1. (110)-oriented monoclinic Au5In surface in P2/m, 5.7 Å film: WC (remark: doubtful: the cells may differ in a second way, such as a distortion that only some of them made, so their differences needn't come from the stated change) work function 4.8 eV
2. (100)-oriented orthorhombic TiCoSn surface in Pnma, 12.4 Å film: optPBE-vdW work function 4.2 eV
3. Fe3As in Pm-3m, (111) surface, 8.3 Å film: r2SCAN+rVV10 (remark: doubtful) work function 4.6 eV
4. (100)-oriented orthorhombic Ag4Cu surface in Cmcm, 5.9 Å film: HSEsol work function 4.2 eV
5. (100)-oriented monoclinic Sc2In2GaN5 surface in C2/m, 4.6 Å film: DFT-r2SCAN (remark: doubtful) work function 4.8 eV
6. (100)-oriented tetragonal Zr8Cu surface in I4/mmm, 4.7 Å film: DFT-PBEsol work function 3.5 eV
7. (100)-oriented monoclinic Hf2Nb3C2N3 surface in C2/m, 9.2 Å film: DFT-HSE06 work function 4.5 eV
8. (110)-oriented tetragonal CuZn8 surface in I4/mmm, 11.4 Å film: HSE12s work function 4.3 eV
9. (11-20)-oriented hexagonal Hf4C2AsSe surface in P-6m2, 8.5 Å film: v2-sregTM work function 3.8 eV
10. Ni4CuSe8 in F-43m, (001) surface, 14.8 Å film: DFT-HSE06 (remark: doubtful) work function 5.5 eV
11. PdNi4 in I4/m, (110) surface, 4.0 Å film: DFT-r2SCAN work function 4.3 eV
12. (10-10)-oriented hexagonal La3Pd2CuAl3 surface in P-62m, 12.5 Å film: DFT-HSE06 work function 2.4 eV
13. (100)-oriented tetragonal Mg5Zn4 surface in I4/mmm, 17.5 Å film: DFT (LDA) work function 3.7 eV
14. BaAg2Al, (11-20)-oriented film, about 11 Å thick (on the ordered crystal's own axes), with Cu for the outermost Ag: DFT-r2SCAN work function 3.1 eV
15. (100)-oriented tetragonal LaCuIrGe2 surface in I-4m2, 8.3 Å film: DFT-r2SCAN work function 3.6 eV
16. RhCoZnAl in F-43m, (110) surface, 4.1 Å film: DFT-PBEsol work function 4.7 eV
17. (010)-oriented orthorhombic Ca6PdAu5 surface in Cmmm, 15.1 Å film: DFT-HSE06 work function 2.8 eV
18. (11-20)-oriented rhombohedral Y4PdCu2Zn surface in R-3m, 12.2 Å film: DFT-PBEsol work function 3.3 eV
19. Pt4Cu3Sn in I4/mmm, (100) surface, 10.0 Å film: DFT-PBEsol work function 5.0 eV
20. (110)-oriented monoclinic AgInSn3 surface in C2/m, 12.7 Å film: DFT-PBEsol work function 4.1 eV
21. (11-20)-oriented rhombohedral La2SbSe surface in R-3m, 6.6 Å film: TM work function 3.2 eV
22. Lu2Pt in Pnma, (001) surface, 12.7 Å film: vdW-DF-C09 work function 2.5 eV
23. (100)-oriented tetragonal YZnGa3 surface in I4mm, 10.4 Å film: DFT-PBEsol work function 4.2 eV
24. (11-20)-oriented rhombohedral ordered Hf0.5Ti0.5Ni surface in R-3m, 8.3 Å film: DFT-PBEsol work function 4.0 eV
25. Au3In4Sb2 in Immm, (010) surface, 9.4 Å film: DFT-HSE06 work function 4.5 eV
26. (11-20)-oriented trigonal Y3PdAg2 surface in P-3m1, 7.5 Å film: r2SCAN+SOC work function 3.3 eV
27. (001)-oriented orthorhombic Cu2InSn surface in Pmmn, 14.2 Å film: DFT (LDA) work function 4.2 eV
28. Nb3N2 in R-3c, (0001) surface, 10.3 Å film: DFT-PBEsol work function 4.8 eV
29. (111)-oriented palladium surface, 13.4 Å film: DFT-PBEsol work function 5.4 eV; vs experiment: work function 5.55 eV ((111) face)
30. CoTeI, V_{I}^{0} in a sheet, 36-atom cell: WC work function 4.8 eV
31. Pt2Pd3Cu in P4/mmm, (110) surface, 5.8 Å film: DFT-HSE06 work function 5.2 eV
32. Ni2GaSi in P4/mmm, (110) surface, 7.9 Å film: DFT-r2SCAN work function 4.9 eV